A (11-20) slab of trigonal C2HfNTi2 (P3m1) (4.7 Å thick) was studied in PBEsol, where its density of states within about 0.2 eV of the Fermi level equals 0.460 states/eV per atom.
Within PBEsol, a thin (10-10)-oriented layer of Ba2MnSe6Ti (roughly 12 Å in thickness, outermost Se sites occupied by Te) is found to have a net moment of 0.28 μB per atom.
A Hf-on-Ta substitution (Hf_Ta) (site 2 of 4) in monoclinic CN2NbTa2 (Cm) (1-in-12 replacement) was studied in MS-B86bl, where its density of states within about 0.4 eV of the Fermi level equals 0.419 states/eV per atom.
A (100) slab of monoclinic MgO6Zn5 (C2/m) (19.1 Å thick) was studied in EV93, where its electron affinity equals 3.11 eV.
A (010) slab of orthorhombic Cu2S3Si (Fdd2) (11.0 Å thick) was studied in HSE12s, where its computed smallest direct gap equals 2.562 eV. When bulk Cu2S3Si (Cc) is measured, the band gap is 2.56 eV (powder).
Within HISS, the (001) surface of KInS (Cmcm) (9.0 Å film) is found to have a computed smallest direct gap of 1.833 eV.
A thin (010)-oriented layer of Ca3N6YZr2 (~10 Å slab cut parallel to {11-20} of the hexagonal parent structure, with Mg occupying the outermost Ca sites) was studied in GAM, where its computed band gap equals 0.00 eV.
Within r2SCAN+D3(BJ), the neutral Se vacancy (V_Se) (site 4 of 5) in monoclinic Hf2Se5SnTe (Cm) (27-atom supercell, elemental reference states) is found to have a defect formation energy of 1.84 eV.
monoclinic HfMo4O16Zr (Pm) was studied in PBEsol, where its volume equals 17.9 Å³ per atom.
Within HSE06, monoclinic Bi4Rh (C2/m) is found to have a density of states within about 0.4 eV of the Fermi level of 0.467 states/eV per atom.
A Cs-on-Rb substitution (Cs_Rb) in tetragonal F2Rb (I4/mmm) (1-in-8 replacement) was studied in r2SCAN+D3(BJ)+SOC, where its density of states within about 0.4 eV of the Fermi level equals 0.742 states/eV per atom.
A neutral Cd vacancy (site 1 of 3) in MgCdSe2 (P3m1) (48-atom cell, from the pure elements) was studied in r2SCAN (remark: doubtful), where its defect formation energy equals 3.96 eV.
Within r2SCAN-L, Cd substituting for Mg in MgLaY (I4mm) (1 in 9) is found to have a density of states within about 0.4 eV of the Fermi level of 1.272 states/eV per atom.
Within HSE06, Au5AgSb (P4/mmm) is found to have a density of states within about 0.4 eV of the Fermi level of 0.304 states/eV per atom.
Within PBEsol, Te substituting for Se (3-fold site) in Co4InSe8 (I-4m2) (1 in 16) is found to have a substitution energy of 0.15 eV.
Within HSE06, a (11-20) slab of hexagonal Ag3Al (P-6m2) (5.8 Å thick) (remark: doubtful: it includes the strain energy of another functional's geometry) is found to have a surface energy of 0.94 J/m².
Within r2SCAN, a (110) slab of cubic CuGaNiRh (F-43m) (8.2 Å thick) is found to have a work function of 4.89 eV.
Within r2SCAN, a neutral Ni vacancy in NiAl4 (I4/mmm) (45-atom cell) (remark: doubtful) is found to have a density of states within about 0.4 eV of the Fermi level of 0.363 states/eV per atom.
Within PBEsol+DMFT, the neutral O vacancy (V_O) (next to 2 Ta) in trigonal Ba3FeO9Ta2 (P-3m1) (supercell size: 30 atoms) is found to have a largest lasting moment of a d shell in the paramagnet of 3.850 μB and a largest instantaneous moment of a d shell of 3.875 μB.
Hf substituting for Ca in Ba7Ca (Fm-3m) (1 in 4) was studied in PBEsol (remark: doubtful: a missing or small moment may come from starting with too little spin, or none), where its substitution energy equals 2.56 eV.
Within r2SCAN, monoclinic LaO3Sr2 (C2/m) is found to have a computed band gap of 0.00 eV.
A sheet of Nb3Se2 (I4/mmm) (1 layer) was studied in rVV10, where its cleavage energy equals 0.51 J/m².
Within LDA, Li substituting for Fe in FeSi2 (P4/mmm) (1 in 8) is found to have a density of states within about 0.4 eV of the Fermi level of 0.368 states/eV per atom.
A 2D form of orthorhombic Pd2Se3 (Cmcm) (thickness 1 layer) was studied in HSE06+D3, where its ionization potential equals 5.51 eV.
monoclinic Hf3O8Zr (Pm) was studied in rMS-RPBEl, where its hole mass (harmonic mean over directions) equals 1.081 m_e and its median energy of the optical transitions equals 8.835 eV.
orthorhombic N4SiSn2 (Imma) was studied in GW (G0W0@r2SCAN), where its computed band gap equals 2.13 eV.
Within r2SCAN, a (100) slab of orthorhombic NTiZr2 (Immm) (9.9 Å thick) is found to have a mean distance to the nearest neighbour of 2.117 Å, a distance between the film's outermost nuclei of 8.355 Å and a shortest distance between two atoms of 2.042 Å.
Within SCAN+rVV10, a sheet of H2HgNCl (Pmma) (2 layers) is found to have an ionization potential of 8.04 eV.
orthorhombic OS2Sb2 (Cmc21) was studied in PBEsol, where its energy of formation equals -0.59 eV per atom.
MgScRhPt (F-43m) was studied in HSE06, where its density of states within about 0.2 eV of the Fermi level equals 0.376 states/eV per atom and its mean Fermi velocity equals 4.495 10⁵ m/s.
Within HSE06, the (110) surface of Hf3MnN (Cmcm) (9.3 Å film) is found to have a largest spin moment on one atom of 4.403 μB.
A (010) slab of monoclinic CLaO (C2/m) (5.9 Å thick) was studied in PBEsol, where its ionization potential equals 4.27 eV.